DFT results

| Crystal | Space group | Case | observed | Method | Remark | Result |
|---|---|---|---|---|---|---|
| Hf4Ru | #87 | 6 GPa | - | LDA | - | density of states within about 0.2 eV of the Fermi level 1.053 states/eV per atom |
| AgSn5 | #65 | - | - | LDA | - | density of states within about 0.2 eV of the Fermi level 0.489 states/eV per atom |
| TaPd | #129 | (001) plane strained biaxially by +1.5% | - | PBEsol | - | density of states within about 0.2 eV of the Fermi level 0.563 states/eV per atom; mean Fermi velocity 4.353 10⁵ m/s; energy relative to the unstrained cell 7.308 meV/atom; mean in-plane stress, positive in tension 4.731 GPa |
| IrGe | #198 | - | - | rMGGAC | - | density of states within about 0.2 eV of the Fermi level 0.154 states/eV per atom |
| L12 Mn3Pt | - | +1.2% uniaxial strain parallel to [110] | unstrained Mn3Pt (Pm-3m): ordered moment 3 μB (for Mn, 77 K, neutron powder diffraction) | WC | - | density of states within about 0.2 eV of the Fermi level 1.306 states/eV per atom; mean Fermi velocity 2.458 10⁵ m/s; spin polarisation near the Fermi level -38.08 %; largest spin moment on one atom 3.586 μB |
| ScAg5 | #123 | - | - | LDA | - | density of states within about 0.2 eV of the Fermi level 0.408 states/eV per atom |
| BaCa4Cd | #123 | +3% equibiaxial strain in (001), other strain components zero | - | r²SCAN+D3(BJ)+SOC | - | density of states within about 0.2 eV of the Fermi level 1.009 states/eV per atom; energy relative to the unstrained cell 9.255 meV/atom; mean in-plane stress, positive in tension 1.159 GPa |
| HgWN2 | #194 | - | - | r2SCAN | - | density of states within about 0.2 eV of the Fermi level 0.375 states/eV per atom |
| LaCoAl6 | P4/mmm | - | - | r²SCAN-L | - | density of states within about 0.2 eV of the Fermi level 0.413 states/eV per atom |
| In3AlN2As2 | R3m | - | - | HSE06 | - | density of states within about 0.2 eV of the Fermi level 0.078 states/eV per atom |
| La3BiAs2 | #71 | - | - | vdW-DF-cx | - | density of states within about 0.2 eV of the Fermi level 0.137 states/eV per atom |
| Zr3S4Te2 | P-3m1 | -0.5% biaxial strain in the (0001) plane | - | HSE06 | - | density of states within about 0.2 eV of the Fermi level 0.145 states/eV per atom |
| LuIr | #194 | +2.4% uniaxial strain parallel to [0001] | - | HSE12s | - | density of states within about 0.2 eV of the Fermi level 0.393 states/eV per atom; mean Fermi velocity 4.485 10⁵ m/s; energy relative to the unstrained cell 2.261 meV/atom; uniaxial stress, positive in tension 1.888 GPa |
| Pb2Fe2OS2F2 | I4/mmm | -2% biaxial strain in the (001) plane | - | PBEsol | - | density of states within about 0.2 eV of the Fermi level 0.531 states/eV per atom; spin polarisation near the Fermi level -29.34 %; largest spin moment on one atom 2.804 μB; energy relative to the unstrained cell 6.641 meV/atom; mean in-plane stress, positive in tension -3.407 GPa |
| Nb2CuAl | #139 | - | - | MS-B86bl | - | density of states within about 0.2 eV of the Fermi level 0.525 states/eV per atom; mean Fermi velocity 4.848 10⁵ m/s |
| NbPd2Al | #123 | 6 GPa | - | HSE06 | - | density of states within about 0.2 eV of the Fermi level 0.471 states/eV per atom; mean Fermi velocity 5.707 10⁵ m/s |
| Y3PtZn2 | #123 | - | - | r²SCAN+D3(BJ)-ATM | - | density of states within about 0.2 eV of the Fermi level 0.574 states/eV per atom |
| HfFeNiSi2 | #119 | -2.4% uniaxial strain parallel to [001] | - | r2SCAN | - | density of states within about 0.2 eV of the Fermi level 0.538 states/eV per atom; energy relative to the unstrained cell 7.017 meV/atom; uniaxial stress, positive in tension -6.541 GPa |
| Y2ZnIn | #225 | (110) plane strained biaxially by +1.5% | - | TASK | - | density of states within about 0.2 eV of the Fermi level 0.561 states/eV per atom; mean Fermi velocity 4.711 10⁵ m/s |
| Ta2MoSi2 | #127 | - | - | LDA | - | density of states within about 0.2 eV of the Fermi level 0.569 states/eV per atom |
| L21 TiNi2In | - | - | - | PBEsol | - | density of states within about 0.2 eV of the Fermi level 0.865 states/eV per atom; mean Fermi velocity 2.920 10⁵ m/s |
| Zr2GaSb3 | P-4m2 | - | - | optB88-vdW | - | density of states within about 0.2 eV of the Fermi level 0.389 states/eV per atom |
| Sc3Cu3SiGe2 | #189 | - | - | r2SCAN | - | density of states within about 0.2 eV of the Fermi level 0.155 states/eV per atom |
| ScVN2 | R-3m | on the lattice of ScTiN2 | - | LAK | - | density of states within about 0.2 eV of the Fermi level 0.494 states/eV per atom; mean Fermi velocity 3.251 10⁵ m/s |
| TaNbCTe2 | #12 | - | - | HISS | - | density of states within about 0.2 eV of the Fermi level 0.195 states/eV per atom |
| HfMoGe4 | #12 | - | - | r²SCAN+SOC | - | density of states within about 0.2 eV of the Fermi level 0.288 states/eV per atom |
| TiAl | Pmma | - | - | vdW-DF-C09 | - | density of states within about 0.2 eV of the Fermi level 1.015 states/eV per atom; mean Fermi velocity 2.216 10⁵ m/s |
| Co2AuCu | P4/mmm | - | - | TPSS | - | density of states within about 0.2 eV of the Fermi level 0.842 states/eV per atom; mean Fermi velocity 2.942 10⁵ m/s; spin polarisation near the Fermi level -68.92 %; largest spin moment on one atom 1.798 μB |
| MnRuPtAl | F-43m | - | - | HSE06 | - | density of states within about 0.2 eV of the Fermi level 0.327 states/eV per atom; spin polarisation near the Fermi level 44.83 %; shear modulus (Hill average) 108.3 GPa; Young's modulus (Hill average) 274.4 GPa; elastic constant C11 312.2 GPa; elastic constant C12 137.6 GPa |
| Sc3VRu4 | P4/mmm | - | - | SOGGA | - | density of states within about 0.2 eV of the Fermi level 0.523 states/eV per atom |
| NbHfTaC3 | #44 | - | - | HSEsol | - | density of states within about 0.2 eV of the Fermi level 0.237 states/eV per atom |
| PdFeOTe | #129 | - | - | r2SCAN | doubtful: it relaxed to a cell whose proportions differ from the given one's by over 8% | density of states within about 0.2 eV of the Fermi level 0.433 states/eV per atom; spin polarisation near the Fermi level -29.15 %; shear modulus (Hill average) 26.29 GPa; Young's modulus (Hill average) 71.76 GPa; elastic constant C11 176.6 GPa; elastic constant C12 118.9 GPa |